When CuGaS2 [R-3m, #166] is calculated with hybrid DFT (HSE06), the mean atomic volume is 19.4 A^3/atom. When CuGaS2 (I-42d) is measured, the volume is 18.72 Å³/atom (diffraction).
We ran DFT-PBEsol on Na2MgTiTe4 [P2/m, #10] and found that its mean atomic volume is 27.0 A^3/atom.
We ran hybrid DFT (HSE06) on LaYV2O8 [I-4m2, #119] (external pressure of 6 GPa) and found that its mean atomic volume is 13.6 A^3/atom.
When MnTiF6 [R-3, #148] is calculated with DFT (r2SCAN), the mean atomic volume is 13.8 A^3/atom.
We ran vdW-DF on MgSbSe2I [C2/m, #12] and found that its mean atomic volume is 31.0 A^3/atom.
When Cd5S3Te2 [I-4m2] (-2.25% uniaxial strain along [001]) is calculated with DFT-PBEsol, the mean atomic volume is 28.0 A^3/atom.
When LiCa2AgBr6 [R3, #146] (uniaxial strain ε = +1.5% along [1-100]) is calculated with DFT (r2SCAN), the mean atomic volume is 29.0 A^3/atom.
We ran DFT-PBEsol on CdCN2 [R-3m] and found that its mean atomic volume is 13.0 A^3/atom. Measurements on CdCN2 (R-3m) find a volume of 13.10 Å³/atom (diffraction).
When TiMoAl [P63/mmc] is calculated with hybrid DFT (HSE06), the mean atomic volume is 15.4 A^3/atom.
We ran MACE-MPA-0 (machine-learned potential) on Er2BiTe [R-3m, #166] (external pressure of 1.5 GPa) and found that its mean atomic volume is 29.1 A^3/atom.
We ran HSEsol on Ti2MoGa2 [C2/m, #12] and found that its mean atomic volume is 15.2 A^3/atom.
When AlP2 [P6/mmm, #191] is calculated with DFT-PBEsol, the mean atomic volume is 15.3 A^3/atom.
When LaInF6 [Fm-3m, #225] is calculated with BLYP, the mean atomic volume is 22.4 A^3/atom.
When InGa3P2Sb2 [P-4m2, #115] is calculated with PET-MAD-S 1.6 (machine-learned potential), the mean atomic volume is 25.8 A^3/atom.
We ran hybrid DFT (HSE06) on WGe2 [I4/mmm, #139] and found that its mean atomic volume is 14.9 A^3/atom.
When PtSe [R3m, #160] ((0001) biaxial strain, ε = +2%) is calculated with PET-OMAD-S (machine-learned potential), the mean atomic volume is 19.2 A^3/atom.
We ran vdW-DF2 on PdNi8 [I4/mmm] and found that its mean atomic volume is 12.4 A^3/atom.
We ran DFT (r2SCAN) on ordered Ga0.5Al0.5N [R3m, #160] ((10-10) biaxial strain, ε = +1%) and found that its mean atomic volume is 11.1 A^3/atom.
We ran HSE12s on HfMnAu4 [P4/mmm, #123] and found that its mean atomic volume is 18.0 A^3/atom.
When Li2ScO6I [R-3, #148] (external pressure of 8 GPa) is calculated with DFT (r2SCAN), the mean atomic volume is 10.0 A^3/atom.
When BaSO3 [P21/m, #11] is calculated with DFT-PBEsol, the mean atomic volume is 16.0 A^3/atom.
When W2Al [I4/mmm, #139] is calculated with MACE-MPA-0 (machine-learned potential), the mean atomic volume is 15.5 A^3/atom.
We ran r2SCAN+rVV10 on OsHCl6 [C2/m, #12] (external pressure of 2 GPa) and found that its mean atomic volume is 20.3 A^3/atom.
When Cu2HgPbSe4 [I-42m] is calculated with DFT (LDA), the mean atomic volume is 24.2 A^3/atom.
When ZrMo2O8 [P-3m1] is calculated with rVV10, the mean atomic volume is 16.0 A^3/atom. Experimentally, ZrMo2O8 (C2/c) has a volume of 13.00 Å³/atom (diffraction).
We ran DFT (r2SCAN) on CsSrAs [P4/nmm, #129] and found that its mean atomic volume is 41.6 A^3/atom.
When KAg2Cu3P2 [R-3m, #166] is calculated with PET-OMAD-S (machine-learned potential), the mean atomic volume is 18.6 A^3/atom.
When ordered Cd0.5Hg0.5S [Pmc21, #26] is calculated with r2SCAN+rVV10, the mean atomic volume is 25.3 A^3/atom.
When PdZn3 [I4/mmm, #139] is calculated with DFT (LDA), the mean atomic volume is 13.0 A^3/atom.
We ran HSE12s+SOC on RuPt2Al4 [R-3m, #166] (uniaxial strain ε = +1% along [0001]) and found that its mean atomic volume is 14.9 A^3/atom.
We ran r2SCAN+rVV10 on KAuC2 [P42/mmc, #131] ((001) biaxial strain, ε = -2.4%) and found that its mean atomic volume is 22.9 A^3/atom.
We ran hybrid DFT (HSE06) on W3Te4 [P63/m, #176] and found that its mean atomic volume is 23.8 A^3/atom.